{"compound": "C₂H₂N₂S₂", "space_group": "Pbca", "system": "at 1.5 GPa", "measured": "C2H2N2S2 (Pbca) at ambient pressure: volume 14.53 Å³/atom (296 K, diffraction)", "method": "rVV10", "volume [Å³ per atom]": 13}
{"compound": "Ba₃Zn₂Sn₄ intermetallic", "space_group": "C2/m", "system": "+2% biaxial strain in the (001) plane", "method": "SevenNet-l3i5 (machine-learned potential)", "volume [Å³ per atom]": 34}
{"compound": "Ag₄Co₃IrTe₈ (silver cobalt iridium telluride)", "space_group": "R-3m", "system": "-2% biaxial strain in the (0001) plane", "method": "MACE-MPA-0 (machine-learned potential)", "volume [Å³ per atom]": 25}
{"compound": "MgZnGeO4", "space_group": "Cm", "method": "GGA-PBEsol", "volume [Å³ per atom]": 11}
{"compound": "CaPt₆B₂ (calcium platinum boride)", "space_group": "P6/mmm", "system": "at 4.5 GPa", "method": "r²SCAN", "volume [Å³ per atom]": 16}
{"compound": "Pt₂Al₃ intermetallic", "space_group": "P-3m1", "system": "-2% uniaxial strain along [11-20]", "method": "r²SCAN", "volume [Å³ per atom]": 16}
{"compound": "La₂Se₂HF", "space_group": "P-6m2", "method": "BLYP", "volume [Å³ per atom]": 22}
{"compound": "Au₂Al intermetallic", "space_group": "P6₃/mmc", "method": "EAM (force field)", "volume [Å³ per atom]": 17}